A neutral Ga-on-Sb antisite (site 1 of 3) in In5GaSb6 (P1) (36-atom cell, from the pure elements) was studied in PET-OMat-S (machine-learned potential), where its defect formation energy equals 1.07 eV.

Within DFT (r2SCAN), orthorhombic Sr4Ni2Pt6Si3Ge5 (No. 42) is found to have an enthalpy of formation of -0.80 eV/atom.

Within TM, the (100) monoclinic In4S3Se3 surface (No. 5) (9.8 Å slab) is found to have an IP of 5.86 eV.

Within DFT (PBEsol), HoAuPb (F-43m) is found to have a DOS within ~0.2 eV of E_F of 2.651 states/eV per atom, a mean carrier speed at the Fermi energy of 0.784 10⁵ m/s, a spin polarisation near the Fermi level of -86.79 % and a largest on-site spin moment of 3.581 μ_B.

the (11-20) trigonal GaB2P2Sb surface (No. 156) (3.6 Å slab) was studied in DFT (r2SCAN), where its specific surface energy equals 0.62 J m-2.

Within PET-MAD-S 1.6 (machine-learned potential), an arsenic dopant on a silicon site (site 2 of 2) in tetragonal titanium ruthenium silicide (TiRu5Si4) (No. 123) (1/16 substitution) is found to have a substitution energy E_sub of 1.77 eV.

Within hybrid DFT (HSE06), the (100) surface of Ca2Pd2Bi (P4/mbm) (11.6 Å film) is found to have a theoretical E_g of 0.00 eV.

Within N12-SX, Cd4ZnTe5 (I-4) is found to have a theoretical E_g of 1.58 eV. When Cd0.8Zn0.2Te (alloy, F-43m) is measured, the optical gap is 1.57 eV (300 K, transmission cut-on energy, optical transmission).

Within DFT (PBEsol), orthorhombic RuCoCu4Au3 intermetallic (No. 44) is found to have a cell volume per atom of 13.6 Å^3/atom.

The (0001) surface plane of rhombohedral MgAg4Al2 intermetallic (No. 166) (6.9 Å slab) was studied in hybrid DFT (HSE06), where its theoretical E_g equals 0.00 eV.

Within hybrid DFT (HSE06), a neutral tin antisite on the aluminum site in trigonal La3CoAl3Sn2 intermetallic (No. 157) (27-atom simulation cell, with respect to the elemental phases) (remark: doubtful: it includes the strain energy of another functional's geometry) is found to have a defect formation energy of -1.60 eV.

Within SevenNet-l3i5 (machine-learned potential), orthorhombic rubidium cobalt nickel sulfide (Rb2Co2NiS4) (No. 69) (remark: doubtful: it relaxed to a cell whose proportions differ from the given one's by over 8%) is found to have an enthalpy of formation of -0.68 eV/atom.

Within DFT (r2SCAN), orthorhombic cesium thallium arsenide (Cs2TlAs) (No. 38) is found to have a CBM effective mass of 0.68 m0.

The (110) surface of CaLa5 (P4/mmm) (10.3 Å film) was studied in hybrid DFT (HSE06), where its work function Φ equals 2.73 eV.

Within rVV10, a 2D form of monoclinic ZrSn2S2Se4 (No. 8) (2 layers thick) (remark: doubtful) is found to have an IP of 6.17 eV.

LaAuAs (P63/mmc) was studied in DFT (PBEsol), where its c33 equals 105.6 GPa, its c44 equals 44.60 GPa, its VRH Poisson's ratio equals 0.304, its aggregate compressional wave velocity V_P equals 3.888 km s⁻¹, its transverse sound velocity v_t of the polycrystalline aggregate equals 2.063 km s⁻¹ and its Debye characteristic temperature from elastic data equals 241.1 K.

A nitrogen dopant on an arsenic site (6-fold site) in monoclinic tungsten diarsenide (No. 12) (1/24 substitution) was studied in DFT (PBEsol), where its substitution energy E_sub equals 1.28 eV.

Within hybrid DFT (HSE06), wurtzite CdS (P63mc) is found to have a theoretical width of the largest electronic gap close to E_F of 2.181 eV and a theoretical ε(lowest unoccupied) − ε(highest occupied) of 2.181 eV. Experiment gives it a band gap of 2.45 eV (wurtzite, direct).

Within mBEEF, a neutral germanium antisite on the niobium site in rhombohedral niobium manganese germanide (Nb2Mn3Ge) (No. 166) (24 atoms per supercell) is found to have a DOS within ~0.4 eV of E_F of 0.741 states/eV per atom, a spin polarisation near the Fermi level of -16.84 % and a largest on-site spin moment of 2.456 μ_B.

The (100) surface plane of monoclinic Sr2InSn intermetallic (No. 11) (6.2 Å slab) was studied in r2SCAN+SOC, where its theoretical E_g equals 0.00 eV.

monoclinic Na2TaNbSe3Te (No. 8) was studied in DFT (PBEsol), where its density equals 6.759 g/cm^3, its ⟨d_NN⟩ equals 2.702 angstrom, its unit-cell parameter a equals 31.20 angstrom, its lattice parameter b equals 3.563 angstrom, its unit cell dimension c equals 6.171 angstrom and its β angle of the conventional unit cell equals 101.4 degrees.

Within DFT (PBEsol), a niobium dopant on a titanium site (site 2 of 2) in monoclinic barium lanthanum titanium oxide (Ba2LaTi3O9) (No. 10) (1/6 substitution) is found to have a substitution energy E_sub of 1.61 eV.

A germanium dopant on an aluminum site in tetragonal Sc6Al2CN (No. 139) (1/6 substitution) was studied in DFT (r2SCAN), where its unit-cell parameter a equals 6.280 angstrom, its unit cell dimension c equals 8.881 angstrom, its average distance from the dopant site to its 12 nearest neighbors equals 3.136 angstrom and its relative variation of the volume per atom equals -0.752 %.

Within hybrid DFT (HSE06), the (111) surface of Co8N (Fm-3m) (8.2 Å film) is found to have a theoretical E_g of 0.00 eV.

Within DFT (r2SCAN), a copper dopant on an aluminum site in rhombohedral Mo3Co3Al2 intermetallic (No. 155) (1/8 substitution) is found to have a substitution energy E_sub of 1.09 eV.

tetragonal Zr8Cu2GaPd intermetallic (No. 89) was studied in SevenNet-0 (machine-learned potential), where its enthalpy of formation equals -0.27 eV/atom.

Within DFT (PBEsol), Pt4CoZn3 (Fmmm) (remark: doubtful: it relaxed to a cell whose proportions differ from the given one's by over 8%) is found to have a net magnetic moment μ of 0.27 Bohr magnetons per atom.

Within DFT (PBEsol), a (001) film of La2Rh2Zn (about 12 Å thick (on the ordered crystal's own axes), with Cu for the outermost Rh) is found to have a work function Φ of 3.60 eV.

Within OFR2, a neutral vacancy on the hafnium sublattice in trigonal hafnium nickel arsenide (HfNi2As2) (No. 164) (30-atom simulation cell, with respect to the elemental phases) (remark: doubtful: it includes the strain energy of another functional's geometry) is found to have a defect formation energy of 3.06 eV.

Within WC, Rh4NiPdZn6 (I4/mmm) is found to have a DOS within ~0.4 eV of E_F of 0.606 states/eV per atom.

Within hybrid DFT (HSE06), a lead dopant on a gallium site in tetragonal indium gallium antimonide (InGa4Sb5) (No. 82) (1/12 substitution) is found to have a theoretical width of the largest electronic gap close to E_F of 0.205 eV and a theoretical ε(lowest unoccupied) − ε(highest occupied) of 0.000 eV.

Within rVV10, USb2O6 (C2/m) is found to have a unit-cell parameter a of 13.58 angstrom, a lattice parameter b of 4.031 angstrom and a unit cell dimension c of 5.210 angstrom. Experiment gives it a = 13.49, b = 4.003, c = 5.142 Å (crystal structure determination, on the paper's own axes).